## AlC₂Ti₃ MAX phase
vdW-DF2 results
volume: 13.3 Å³/atom

## D024 Ni₃Ti
r²SCANh results
elastic constant C33: 412 GPa
elastic constant C44: 95.9 GPa
elastic constant C66: 117 GPa

## Al₂O₄Zn spinel
PBE+D3 results
remark: the highest of several
LO phonon at Γ: 803 cm⁻¹

## BiSbSe₂Te (R3m, no. 160)
r²SCAN+D3 results
formation energy: -0.32 eV/atom

## B₂CeCo₃ (P6/mmm, no. 191)
MS2 results
formation energy: -0.37 eV/atom

## monoclinic B₂S₃
DFT-r2SCAN results
volume: 21.3 Å³/atom
measured: volume = 20.04 Å³/atom (diffraction)

## catangasite (Ca₃Ga₃O₁₄Si₂Ta)
optB88-vdW results
isotropic shear modulus: 37.1 GPa
isotropic Young's modulus: 99.8 GPa
isotropic Poisson's ratio: 0.346
elastic constant C11: 153 GPa
elastic constant C12: 75.2 GPa
elastic constant C13: 77.5 GPa
measured: C11 = 159.8 GPa (4.2 K, ultrasonic pulse-echo), C12 = 83.15 GPa (4.2 K, ultrasonic pulse-echo), C13 = 85.5 GPa (impedance and pulse-echo)

## rock-salt MnS
r²SCAN, at 300 K with vibrations results
volume: 17.5 Å³/atom
measured: volume = 17.82 Å³/atom (diffraction)